DFT results

Within PBEsol, rhombohedral Sc₂Ni₂SnTe (R3m) is found to have an arithmetic mean of the Voigt and Reuss shear moduli of 66.07 GPa, a Young's modulus (Voigt–Reuss–Hill average) of 164.3 GPa, a C11 of 194.4 GPa, a C12 of 63.63 GPa and a C13 of 63.32 GPa.
A sheet of Cu2WS4 was studied in r²SCAN, where its electron affinity (EA) equals 4.1 eV.
tetragonal Li₂TaAsO₆ (P4/m) (on the lattice of Li2TaNbO6) was studied in GW (G0W0 from PBE), where its calculated minimum direct band gap equals 2.284 eV.
Within PBEsol, rhombohedral Li₄PCl (R3̄m) (+2% biaxial strain in the (0001) plane) is found to have a lattice strain perpendicular to the (0001) planes of -0.944 %.
orthorhombic ZnMn₂O₄ (zinc manganese oxide) (Imma) (+0.5% biaxial strain in the (001) plane) was studied in MS2, where its magnetic moment per atom equals 0.3 Bohr magnetons per atom.
monoclinic MnFeAlSb (P2₁) (-1.5% uniaxial strain along [001]) was studied in PBE, where its lattice constant a equals 4.893 Å, its lattice parameter b equals 4.956 Å, its c lattice constant equals 4.838 Å, its ρ equals 7.345 g/cm³, its ⟨dNN⟩ equals 2.514 Å and its shortest center-to-vertex distance in the Al coordination polyhedron equals 2.473 Å.
hexagonal AlBNP (P6̄m2) (+1.5% shear strain between [1-100] and [11-20]) was studied in LDA, where its E_strained − E_unstrained equals 1.328 meV/atom and its τ equals 2.042 GPa.
hexagonal ordered Sn₀.₅Ge₀.₅ (P6̄m2) was studied in PET-OMat-S (machine-learned potential), where its mean atomic volume equals 30 Å³ per atom.
Within PBE, Co3Ir (Pmm2) is found to have a magnetic moment per atom of 1.3 Bohr magnetons per atom.
Within HSEsol, rhombohedral Ag₃BSe₃ (R3̄c) is found to have a calculated minimum direct band gap of 0.828 eV.
tetragonal Ba₂FeNbO₆ (barium ferroniobate) (P4/mmm) (spins ferromagnetic) was studied in PBE, where its lattice constant a equals 4.030 Å, its c lattice constant equals 8.418 Å, its ρ equals 6.308 g/cm³ and its ⟨dNN⟩ equals 2.157 Å.
Within PBEsol, orthorhombic ordered In₀.₅Ga₀.₅Se₀.₂₅Te₀.₇₅ (Pmm2) is found to have a mean atomic volume of 26 Å³ per atom.
Within PBE, tetragonal LuNi₄P₂ (P4₂/mnm) is found to have a magnetic moment per atom of 0.0 Bohr magnetons per atom.
In the lab, unstrained SiC (3C (zinc blende), F-43m) shows a highest zone-centre phonon of 797.5 cm⁻¹ (292 K, FTIR reflectance). Within PBEsol, 4H-carborundum (-0.8% uniaxial strain along [0001]) (remark: without LO-TO splitting) is found to have a top zone-centre optical mode of 917 cm-1.
trigonal ordered In₀.₂₅Sc₀.₂₅Al₀.₅N (P3m1) (+1% biaxial strain in the (10-10) plane) was studied in PBE, where its hole conductivity effective mass (directional harmonic mean) equals 0.804 m_0, its E_strained − E_unstrained equals 2.123 meV/atom and its average in-plane stress (tensile positive) equals 2.737 GPa.
rhombohedral ordered Ba₀.₂₅Sr₀.₇₅F₂ (R3̄m) (+1% biaxial strain in the (0001) plane, other dimensions held) was studied in WC (remark: doubtful), where its hole conductivity effective mass (directional harmonic mean) equals 2.916 m_0.
tetragonal Li₂PdPbO₄ (I4̄m2) was studied in SevenNet-0 (machine-learned potential), where its lowest ω_opt(Γ) (< 0 if imaginary) equals -46.91 cm-1.
Within PBE, tetragonal TiTaCo₆ (P4/mmm) (+1.5% biaxial strain in the (100) plane) is found to have a D(E) averaged from about 0.2 eV below to about 0.2 eV above EF of 1.093 states/eV per atom, a spin polarization near the Fermi level of -66.95 %, a max. atomic spin moment ms of 1.085 Bohr magnetons, an E_strained − E_unstrained of 3.527 meV/atom and an average in-plane stress (tensile positive) of 3.513 GPa.
trigonal Zr₂TiN₃ (P3̄m1) (-1% biaxial strain in the (0001) plane) was studied in PBEsol, where its lattice constant a equals 3.117 Å, its c lattice constant equals 7.747 Å, its ρ equals 6.937 g/cm³, its ⟨dNN⟩ equals 2.199 Å, its shortest center-to-vertex distance in the Ti coordination polyhedron equals 2.149 Å and its d_max from Ti to its first coordination shell equals 2.149 Å.
Experiment gives LaSb5O12 (R-3m) a volume of 13.96 Å³/atom (293 K, diffraction). rhombohedral LaSb₅O₁₂ (R3̄m) was studied in PBEsol, where its mean atomic volume equals 14 Å³ per atom.
CsScCl4 (P42/nmc) (-1% biaxial strain in the (001) plane) was studied in PET-MAD-S 1.6 (machine-learned potential), where its E_strained − E_unstrained equals 0.476 meV/atom and its average in-plane stress (tensile positive) equals -0.205 GPa.
eta2-AlCu (+2.4% biaxial strain in the (100) plane) was studied in AM05, where its D(E) averaged from about 0.2 eV below to about 0.2 eV above EF equals 0.221 states/eV per atom.
rhombohedral ordered Ga₁.₅Al₀.₅O₃ (R3) (+1.6% biaxial strain in the (0001) plane, other dimensions held) was studied in r²SCAN, where its hole conductivity effective mass (directional harmonic mean) equals 1.638 m_0 and its average in-plane stress (tensile positive) equals 9.378 GPa.
Within PBEsol, spinel iron(II) orthogermanate (on the lattice of Co2GeO4) is found to have a magnetic moment per atom of 1.1 Bohr magnetons per atom.
Within GFN1-xTB (tight binding), tetragonal ordered Sn₀.₂₅Ge₀.₇₅ (P4̄m2) (+2% uniaxial strain along [110], other dimensions held) is found to have an E_strained − E_unstrained of 3.227 meV/atom and a uniaxial tensile stress (negative in compression) of 1.923 GPa.
In experiments on GeBi4Te7 (layered, alternating Bi2Te3 quintuple and GeBi2Te4 septuple layers, PbBi4Te7 type, P-3m1) at ambient pressure, the band gap is 0.17 eV (single crystal, 23 K, ARPES). trigonal GeBi₄Te₇ (P3̄m1) (at 4 GPa) was studied in B3LYP (remark: doubtful: the step to a band edge, which was taken from another method's bands, may not hold here), where its calculated minimum direct band gap equals 0.937 eV.
Within PBEsol, ScIn2AlN4 (Cmmm) is found to have a mean atomic volume of 11 Å³ per atom.
As measured, ScAl2 (Fd-3m) has a band gap of 0 eV (C15 (Cu2Mg type), a metal, no gap). Within WC, C15 ScAl2 (Fd-3m) is found to have a calculated E_gap of 0.0 eV.
Within MACE-MPA-0 (machine-learned potential), monoclinic CoPtNi₂ (P2/m) (remark: without LO-TO splitting) is found to have a top zone-centre optical mode of 260 cm-1.
monoclinic tungsten diphosphide (+3% uniaxial strain along [001], other dimensions held) was studied in PBEsol, where its ⟨dNN⟩ equals 2.398 Å, its shortest center-to-vertex distance in the P coordination polyhedron equals 2.210 Å and its d_max from P to its first coordination shell equals 2.813 Å.
Within PBEsol, trigonal ordered Sc₀.₅Al₀.₂₅Ga₀.₂₅N (P3m1) (-2.4% uniaxial strain along [1-100]) is found to have a mean atomic volume of 12 Å³ per atom.
monoclinic WGeSiO₆ (P2) was studied in MACE-MPA-0 (machine-learned potential) (remark: without LO-TO splitting), where its top zone-centre optical mode equals 935 cm-1.